HfVS4, sheet / r2SCAN+rVV10 / work function 6.18 eV
GaAl₅As₂P₄ (Pm, monoclinic) / PET-OMAD-S (machine-learned potential) / B0 77 GPa
thortveitite (scandium disilicate) / PBEsol / volume 11.5 Å³ per atom; vs experimental value: volume 11.47 Å³/atom (diffraction)
(0001)-oriented gallium phosphide surface (R3̄m, rhombohedral), 12.9 Å thick / PBE+D3 / work function 4.41 eV; vs experimental value: GaP (F-43m): work function 4.7 eV
(100)-oriented TaNiSi₂ surface (Pmn2₁, orthorhombic), 8.2 Å thick / r2SCAN / work function 4.43 eV
(010)-oriented LiMg₂Sn surface (Cm, monoclinic), 5.0 Å thick / LDA / surface energy γ 0.67 J/m²
TiGeSi (Fdd2), (100) surface, 3.7 Å film / LDA (remark: doubtful: it includes the strain energy of another functional's geometry) / surface energy γ 1.95 J/m²
ScIn₃Ga₄N₈ (P1, triclinic) / PBE / average electron effective mass 0.14 m₀
2H-silicon carbide (P6₃mc, hexagonal), P_Si defect, -0.75% (0001) epitaxial strain, dopant fraction 1/18 / PBEsol (remark: doubtful: the moment doesn't fit the electron count, so bands are partly filled on this k-mesh) / M_tot per cell 0.608 μB / maximum local spin moment 0.023 μB
(112̄0)-oriented PbAs₂O₆ surface (P3̄1m, trigonal), 7.5 Å thick / RPBE / valence band maximum below the vacuum level 7.16 eV
β-silicon nitride (P6₃/m, hexagonal), Bi_Si defect, 1-in-12 replacement / PBE (remark: doubtful) / ΔE_sub 8.00 eV
TaMoSe₄ (P6̄m2, hexagonal), As_Se defect (next to 3 Mo), 1-in-16 replacement / PBE+D3(BJ) (remark: doubtful) / D(E) averaged from about 0.4 eV below to about 0.4 eV above EF 0.493 states/eV per atom
molybdenum ditelluride, 2D sheet / PBEsol / valence band maximum below the vacuum level 4.96 eV
Bi₂SSe₂ (R3̄m, rhombohedral), 2D sheet, 2-layer-thick film / PBE+D3 / valence band maximum below the vacuum level 5.86 eV
Fe₂CoPd (P4/mmm, tetragonal), Ga_Fe defect, 1-in-16 replacement / PBEsol / D(E) averaged from about 0.4 eV below to about 0.4 eV above EF 0.816 states/eV per atom / spin polarisation of the electronic states near the Fermi level -53.63 % / M_tot per cell 57.01 μB / maximum local spin moment 2.804 μB
α-quartz SiO2 (P3121) / PBE+D3 / formation energy -2.67 eV/atom; vs experimental value: formation enthalpy -910.7 kJ/mol (alpha quartz, single crystal, 298.15 K)
Cr₃CoS₄Br₄, 2D sheet / r2SCAN / maximum local spin moment 3.041 μB
SnSi₃ (R3m, rhombohedral), neutral Cuᵢ defect, 28-atom supercell, Si-rich conditions / LDA (remark: doubtful: it includes the strain energy of another functional's geometry) / defect formation energy 1.31 eV
MnGaSn (P4/nmm, tetragonal) / PBEsol / D(E) averaged from about 0.2 eV below to about 0.2 eV above EF 0.524 states/eV per atom / spin polarisation of the electronic states near the Fermi level 3.71 % / maximum local spin moment 2.361 μB
BaCuF4 (Cmc21), neutral F vacancy (site 3 of 4), 24-atom cell, from the pure elements / r2SCAN (remark: doubtful: it includes the strain energy of another functional's geometry) / defect formation energy 3.06 eV
Sb₄S₃Te₂Se (Pm, monoclinic) / PBE+D3(BJ) / volume 27.0 Å³ per atom
Ge2STe (Cm), (010) surface, 8.1 Å film / HSE06@PBE / calculated E_gap 1.46 eV
HfTi₂MoN₂ (C2, monoclinic) / PBEsol / D(E) averaged from about 0.4 eV below to about 0.4 eV above EF 0.587 states/eV per atom
(001)-oriented ε-FeSi-type nickel monosilicide surface, 4.5 Å thick / LDA / work function 4.83 eV; vs experimental value: NiSi (Pnma): work function 4.82 eV
corundum-type In2O3 (R-3c), (10-11) surface, 9.2 Å film / PBEsol / valence band maximum below the vacuum level 6.68 eV; vs experimental value: In2O3 (Ia-3): ionisation energy 8.15 eV
magnesite (magnesium carbonate), neutral v_O defect, cell size N_atoms = 40 / r2SCAN / calculated largest energy gap near the Fermi level 3.831 eV / calculated HOMO-LUMO gap 3.831 eV
(001)-oriented CoWP surface (Pnma, orthorhombic), 6.7 Å thick / PBE / work function 4.29 eV
(100)-oriented Ag₂GeS₃ surface (Cmc2₁, orthorhombic), 11.7 Å thick / SevenNet-l3i5 (machine-learned potential) / surface energy γ 0.09 J/m²
AlBSb2 (R3m), Hg substituting for Al, 1 in 7 / PET-OMat-S (machine-learned potential) / ΔE_sub 0.84 eV
SnGeSb₄Te₈ (Cm, monoclinic) / MACE-MPA-0+D3(BJ) (machine-learned potential) / B0 41 GPa
epsilon-gallium selenide, 2D sheet, 1-layer slab / optB86b-vdW / electron affinity 4.03 eV; vs experimental value: GaSe (phase not stated): electron affinity 3.35 eV
nickel monoaluminide (Cmmm, orthorhombic), Mn_Ni defect, 25% Mn doping, +1.6% biaxial strain in the (110) plane / PBEsol / a-axis lattice constant 4.011 Å / lattice constant b 4.113 Å / c-axis lattice parameter 2.909 Å / average bond length at the dopant site (8 nearest neighbors) 2.498 Å / relative change in volume per atom 0.120 %